formula & space group & method & result & lab value \\
\hline
Tl2NbBr4F2 & I4/mmm & r2SCAN+rVV10 & largest spin moment within a sphere 0.39 μB & - \\
NaRuOBr$_{4}$ & C2/m & r2SCAN+rVV10 & largest spin moment within a sphere 0.28 μB & - \\
manganese aluminium boride (Mn$_{2}$AlB$_{2}$) & P4/mbm & DFT (r2SCAN) & largest spin moment within a sphere 1.11 μB & Mn2AlB2 (Cmmm): ordered moment = 0.71 μB (for Mn, 1.6 K, neutron powder diffraction) \\
FePS & Pmn2$_{1}$ & DFT (r2SCAN) & largest spin moment within a sphere 0.97 μB; mean spin splitting in the top 1 eV of filled states 0.091 eV; mean spin splitting in the bottom 1 eV of empty states 0.065 eV; largest spin polarisation of a current 22 %; best other order less best altermagnet 0.5 meV per magnetic atom & - \\